Benchmark for Rb2MoO4 (C2/m)

### Density
| source | value | notes |
|---|---|---|
| PBEsol | 3.954 g/cm³ | calculated |
| PBE | 3.67 g/cm³ | calculated |
| r2SCAN | 3.88 g/cm³ | calculated |
| r²SCANh | 3.89 g/cm³ | calculated |
| r²SCAN+rVV10 | 4.01 g/cm³ | calculated |
| measured | 3.85 g/cm³ | - |
| measured | 3.877 g/cm³ | I, monoclinic, X-ray powder diffraction |

### Formation energy
| source | value | notes |
|---|---|---|
| r²SCAN+rVV10 | -2.299 eV/atom | calculated |
| PBE | -2.13 eV/atom | calculated |
| r²SCANh | -2.25 eV/atom | calculated |
| r2SCAN | -2.275 eV/atom | calculated |
| measured | -1493.7 kJ/mol, or -2.2116 eV/atom | formation enthalpy |

### Volume
| source | value | notes |
|---|---|---|
| r²SCAN+rVV10 | 19.58 Å³/atom | calculated |
| r²SCANh | 20.16 Å³/atom | calculated |
| r2SCAN | 20.25 Å³/atom | calculated |
| MACE-MPA-0 (machine-learned potential) | 21.68 Å³/atom | calculated |
| PBEsol | 19.85 Å³/atom | calculated |
| PET-OMAD-S (machine-learned potential) | 20.01 Å³/atom | calculated |
| PBE | 21.39 Å³/atom | calculated |
| measured | 20.24 Å³/atom | diffraction |